compound & space group & case & method & remark & result & measured \\
\hline
Al₈PAs₆Sb & No. 160 & - & DFT (PBEsol) & doubtful & static ε_r 11.7 & - \\
Mg2CoCu3 & R-3m & - & PET-OMat-S (machine-learned potential) & - & shear modulus (VRH average) 45.28 GPa; isotropic Young's modulus in the Voigt–Reuss–Hill (VRH) scheme 117.6 GPa; C11 164.3 GPa; C12 60.06 GPa; C13 64.73 GPa; C33 171.0 GPa & - \\
TiTa₂Nb₃ & No. 123 & - & r2SCAN+SOC & - & volume 17.9 Å3/atom & - \\
V₂Al₃Zn₃ & No. 21 & - & HSE06 hybrid DFT & - & computed E_gap 0.00 eV & - \\
Na₃HCl₂ & No. 164 & - & DFT (PBEsol) & without LO-TO splitting & highest phonon wavenumber at q = 0 (without LO–TO splitting) 686 1/cm & - \\
RbLiHgTe & No. 216 & - & PET-OMat-S (machine-learned potential) & - & volume 33.0 Å3/atom & - \\
CuF3 & R-3c & +2.4% biaxial strain in the (10-10) plane, other dimensions held & DFT (PBEsol) & - & frequency of the lowest Γ-point optical mode (negative values denote imaginary frequencies) 69.38 1/cm & - \\
Hf4S3Se3Te2 & P3m1 & - & DFT-LDA & - & electronic DOS in a window of about ±0.4 eV centered on the Fermi energy 0.246 states/eV per atom & - \\
NbNi₂In & No. 225 & - & DFT (PBEsol) & - & θ_D^el 332.0 K & - \\
CaYAgS₃ & No. 12 & - & DFT (PBEsol) & - & frequency of the lowest Γ-point optical mode (negative values denote imaginary frequencies) 15.63 1/cm & - \\
PbSi₃O₈ & No. 10 & - & PET-OMat-S (machine-learned potential) & - & average lattice thermal conductivity at 300 K 13.74 W/m·K; average lattice thermal conductivity of the isotopically pure crystal at 300 K 13.80 W/m·K & - \\
BeZn₄SSe₄ & No. 160 & - & MACE-MPA-0 (machine-learned potential) & - & E_form -0.73 eV per atom & - \\
Sc₉Hf₂Zr & No. 71 & - & r2SCAN meta-GGA & - & volume 23.9 Å3/atom & - \\
Au10SnGe & P-1 & - & r2SCAN meta-GGA & - & volume 18.1 Å3/atom & - \\
SnPbTi₂O₆ & No. 99 & - & r2SCAN meta-GGA & doubtful & lattice constant c 9.145 Å; mean bond length between the Sn site and its 12 nearest neighbours 2.832 Å & - \\
CaIrGe₃ & No. 107 & - & HSE06 hybrid DFT & - & electronic DOS in a window of about ±0.2 eV centered on the Fermi energy 0.275 states/eV per atom & - \\
dimolybdenum nitride (Mo₂N) & No. 166 & at 8 gigapascals & r2SCAN meta-GGA & - & a 2.857 Å; lattice constant c 14.86 Å; density ρ 9.760 g/cm³; nearest-neighbor distance averaged over all atoms 2.130 Å & Mo2N (phase not stated) at ambient pressure: density 9.46 g/cm³ \\
Mg3CdHg2S6 & C2/m & - & DFT (PBEsol) & - & maximum zone-centre vibrational frequency of the computational cell 401.9 1/cm; energy of mixing ΔE_mix (reference states: MgHgS₂ and MgCdS₂, both in space group R-3m) -1.449 meV/atom & - \\
A15 Mo₃Ir & - & +2% axial strain along [111] at fixed cross-section & TPSS & - & computed E_gap 0.00 eV & unstrained Mo3Ir (Pm-3n): band gap 0 eV (a metal, no gap) \\
Hf₂RhAu₃ & No. 99 & uniaxial strain ε = -1% along [110] & HISS & - & computed E_gap 0.00 eV & - \\
RbCa₂O₆At & No. 148 & - & HSE06 hybrid DFT & doubtful & m_h* (harmonic average over directions) 3.080 m₀ & - \\
TiPtNi₂ & No. 63 & - & PBEsol+DMFT & - & computed E_gap 0.00 eV & - \\
AgZn2BO4 & I-42m & - & PET-OMat-S (machine-learned potential) & - & frequency of the lowest Γ-point optical mode (negative values denote imaginary frequencies) 78.96 1/cm & - \\
NbWTiO₉ & No. 156 & - & optB86b-vdW & - & net spin moment 0.00 μ_B/atom & - \\